Calculated properties

SnSi3 (space group C2/m), (100) surface, 9.9 Å film, hydrogen-capped by LAK → computed smallest direct gap 1.544 eV
zinc-blende CdTe (space group F-43m), Mn substituting for Cd, 1 in 16 by DFT-PBEsol → net spin moment of the cell 5.002 μB, largest spin moment on one atom 4.150 μB
SnSi (space group Pmma), (100) surface, 4.3 Å film, hydrogen-capped by DFT (LDA) → ionization potential 4.29 eV
Sc4Ir7Si6 (scandium iridium silicide) (space group Im-3m), Sb substituting for Si (SbSi), substitution level 1/12 by DFT-PBE → substitution energy 1.01 eV
rock salt CdS, Zn substituting for Cd (ZnCd), substitution level 1/16 by HSE06@PBE → computed widest gap near the Fermi level 1.097 eV, computed gap between filled and empty levels 1.097 eV [measured: undoped CdS (P63mc): band gap = 2.58 eV (at 1.3 K)]
ordered CdSn0.5Ge0.5O3 (space group R3), Bi substituting for Ge (BiGe), substitution level 1/4 by DFT-PBE → substitution energy 2.52 eV
Al3B5N8 (space group Cm), neutral B vacancy (VB) (site 4 of 5), simulation box of 32 atoms by DFT-r2SCAN → mean outward shift of the defect site's first shell of neighbours 0.219 Å, largest shift of a host atom 0.248 Å
MgPb4SnS6 (magnesium lead tin sulfide) (space group P2/m), (1 1 0) face, 7.2 Å thick film by SevenNet-l3i5 (machine-learned potential) → surface energy 0.29 J/m²
PtPdSi2 (space group Pmc21), (010) surface, 12.1 Å film by DFT-PBE → mean distance to the nearest neighbour 2.416 Å, distance between the film's outermost nuclei 10.91 Å, shortest distance between two atoms 2.379 Å
InGaTe5 (indium gallium telluride) (space group I-4) by PET-OMat-S (machine-learned potential) → transverse speed of sound in a polycrystal 1.391 km/s, elastic Debye temperature 138.0 K
SnSeS (space group P1), free-standing 2D crystal, number of layers: 1 by PET-OMAD-S+D3(BJ) (machine-learned potential) → cleavage energy 0.53 J/m²
Sr3Nb2TiO9 (strontium niobium titanium oxide) (space group P-3m1), neutral Nb on the Sr site (NbSr) (site 1 of 2), simulation box of 30 atoms by DFT-PBEsol → mean outward shift of the defect site's first shell of neighbours 0.013 Å, largest shift of a host atom 0.111 Å
willemite-II Si3N4 (space group I-43d) by DFT-PBE → computed widest gap near the Fermi level 4.134 eV, computed gap between filled and empty levels 4.134 eV [measured: Si3N4 (amorphous): band gap = 5.0 eV (stoichiometric)]
2H-SiC (space group P63mc), (10-10) surface, 13.4 Å film, hydrogen-capped by DFT-PBE → distance between the film's outermost nuclei other than H 11.55 Å, shortest distance between two atoms other than H 1.881 Å
ordered WGe0.5Si0.5O4 (space group Pmmm), neutral O vacancy (VO) (next to 2 Si), simulation box of 36 atoms by DFT-PBE → density of states within about 0.4 eV of the Fermi level 0.330 states/eV per atom
SnO2 (space group P6422) by DFT-r2SCAN → volume 22.9 Å³ per atom [measured: SnO2 (P42/mnm): volume = 11.92 Å³/atom (diffraction)]
fluorite-type Al2Cu (space group Fm-3m) by PBE+D4 → density of states within about 0.2 eV of the Fermi level 0.281 states/eV per atom, mean Fermi velocity 11.45 10⁵ m/s
LiAg3C2O6 (space group P1) by SevenNet-0 (machine-learned potential) → volume 13.1 Å³ per atom
ordered Hf0.25Zr0.5Ti0.25O2 (space group P-1) by SevenNet-l3i5+D3(BJ) (machine-learned potential) → volume 12.3 Å³ per atom
ordered Sn0.5Ge0.25Si0.25 (space group P-4m2), neutral Si vacancy (VSi), relative to the pure elements, supercell of 32 atoms by DFT-PBEsol → defect formation energy 0.87 eV
ordered Cd0.5Mg0.5S (space group P3m1), Mn substituting for Cd (MnCd), substitution level 1/9 by DFT-r2SCAN → net spin moment of the cell 5 μB, largest spin moment on one atom 4.219 μB
TiGeO4(0 1 0) slab (space group Cmmm), 6.5 Å thick film by vdW-DF2 (remark: doubtful: it includes the strain energy of another functional's geometry) → surface energy 0.68 J/m²
Ga2Al2GeO8(0 0 1) slab (space group C2/m), 7.6 Å thick film by DFT (LDA) → electron affinity 5.83 eV
EuGe2-type CaSi2(11-20) slab, 7.8 Å thick film by DFT-PBEsol → work function 3.87 eV